Simulation summary

## orthorhombic Ga$_4$As$_3$Sb (#38)
PBE+D3 results
calculated E$_{gap}$: 0.00 eV
measured: GaAs0.75Sb0.25 (alloy, F-43m): band gap = 1.08 eV (film, 300 K, photoemission)

## orthorhombic CaCl2 (Pnnm)
HSE06 results
calculated E$_{gap}$: 7.10 eV
measured: band gap = 10.5 eV (single crystal, XPS and quantum yield)

## rhombohedral GaInN$_2$ (#160)
PBEsol results
remark: doubtful: the gap is so narrow that the bands may be crossed or inverted
calculated E$_{gap}$: 0.05 eV
measured: In0.5Ga0.5N (alloy, wurtzite, P63mc): band gap = 1.75 eV (film, 295 K, optical absorption)

## Zn2SSe (P-4m2), +0.75% biaxial strain in the (110) plane
PBE+D3(BJ) results
calculated E$_{gap}$: 1.58 eV

## cubic TlCl (#225)
WC results
calculated E$_{gap}$: 2.45 eV
measured: TlCl (CsCl structure, Pm-3m): band gap = 3.25 eV (4.2 K, indirect, X6+ to R6-)

## tetragonal CdMgTe$_2$ (#115), uniaxial strain ∥ [001]: -2.4%, transverse dimensions constant
PBE results
calculated E$_{gap}$: 1.45 eV

## B2 AlRh, under 10 GPa
PBEsol results
calculated E$_{gap}$: 0.00 eV

## rhombohedral SnBi$_2$PbO$_6$ (#155), under 5 GPa
PBE0@PBE results
calculated E$_{gap}$: 2.15 eV

## rhombohedral GeSb$_2$Se$_2$Te$_2$ (#166)
PBEsol results
calculated E$_{gap}$: 0.00 eV

## orthorhombic SnGeSi$_2$O$_8$ (#44), under 5 GPa
HSE06@PBE results
calculated E$_{gap}$: 4.72 eV

## hexagonal Ga$_3$Pd$_2$La (#191)
PBEsol results
calculated E$_{gap}$: 0.00 eV

## tetragonal SrCu$_2$O$_2$ (#141)
SCAN results
calculated E$_{gap}$: 2.06 eV
measured: band gap = 3.3 eV (tetragonal, direct)